First-principles data

AlB₂P₂As (I4̄m2), -1% (001) biaxial strain
functional: HSEsol
theoretical E_gap: 1.1 eV

Pt₂TaSSe₅ (P3m1), at p = 3 GPa
functional: HISS+SOC
theoretical E_gap: 0.0 eV

β-Ga₂Se₃
functional: AK13
theoretical E_gap: 2.1 eV
measured: band gap = 1.98 eV (β, 300 K, indirect, optical absorption)

GaZn₂Pt (P6₃/mmc)
functional: DFT-HSE06
theoretical E_gap: 0.0 eV

GaIn₂AlO₄F₄ (Cm)
functional: DFT-HSE06
theoretical E_gap: 3.6 eV

AgScSe₂ (P4̄2₁m)
functional: DFT-HSE06
theoretical E_gap: 1.4 eV

AlInSe₂ (C2/c)
functional: DFT-r2SCAN
theoretical E_gap: 0.6 eV

SiSeS (P2/m)
functional: r²SCAN+D3(BJ)
theoretical E_gap: 0.9 eV

InTiHf (P4/nmm), using the HfZrIn cell parameters
functional: DFT-r2SCAN
theoretical E_gap: 0.0 eV

Rh₃YP (I4mm)
functional: HSEsol+SOC
theoretical E_gap: 0.0 eV

Hf₂MgCaO₆ (Imm2)
functional: GW (G0W0@PBEsol)
theoretical E_gap: 5.6 eV

MoSrF₆ (I4/m), -2% axial strain in the [110] direction
functional: DFT-HSE06
theoretical E_gap: 2.2 eV

Au₄ZnSc (Cmmm)
functional: TM
theoretical E_gap: 0.0 eV

Zn₄Zr₄Cd₃Mg (I4mm)
functional: HSEsol
theoretical E_gap: 0.0 eV

B₃N₂As (P3m1)
functional: DFT-HSE06
theoretical E_gap: 0.0 eV

AlBF₄ (I4̄2m)
functional: DFT-HSE06
theoretical E_gap: 4.9 eV

chalcopyrite BeSiAs₂
functional: GW (G0W0@PBEsol)
theoretical E_gap: 1.5 eV

Ni₂V₃Nb (Fmm2)
functional: DFT-HSE06
theoretical E_gap: 0.0 eV

beta-Si₃N₄ (P6₃/m), strained +3.38% in shear between [0001] and [112̄0]
functional: DFT-HSE06
theoretical E_gap: 5.8 eV
measured: unstrained Si3N4 (amorphous): band gap = 5.0 eV (stoichiometric)

Zn₂TiHf (P4mm), using the HfTiAg₂ cell parameters
functional: DFT (LDA)
theoretical E_gap: 0.0 eV

Al₂CuSe₄ (P4̄2m)
functional: DFT-r2SCAN
theoretical E_gap: 0.0 eV

Ba₂SeTe (P4/mmm)
functional: DFT-HSE06
theoretical E_gap: 2.5 eV

SnPt₆Nb (P4/mmm)
functional: DFT-HSE06
theoretical E_gap: 0.0 eV

WSrCd₂O₆ (C2/m)
functional: DFT-HSE06
theoretical E_gap: 3.4 eV

AuLaSe₂ (Pnnm), -1.5% (010) biaxial strain
functional: DFT-PBEsol
theoretical E_gap: 1.2 eV

delafossite CoPdO₂ (R3̄m), at p = 10 GPa
functional: DFT-r2SCAN
theoretical E_gap: 0.0 eV
measured: CoPdO2 (delafossite, R-3m) at ambient pressure: band gap = 0 eV (metallic, no gap)

Mg2ZrIn (C2/m)
functional: HSE12s
theoretical E_gap: 0.0 eV

AlRbCl₆ (P1)
functional: DD-r²SCANH
theoretical E_gap: 6.7 eV

Mg₂SSe (R3̄m)
functional: MN12-SX
theoretical E_gap: 3.4 eV

NiCaF₆ (R3̄), uniaxial ε_[11̄00] = +4.5%, ε⊥ = 0
functional: DD-r²SCANH
theoretical E_gap: 6.8 eV

YSi₂Ge₂ (P3̄m1)
functional: DFT-HSE06
theoretical E_gap: 0.0 eV

PbSWO₆ (P3)
functional: DD-r²SCANH
theoretical E_gap: 5.1 eV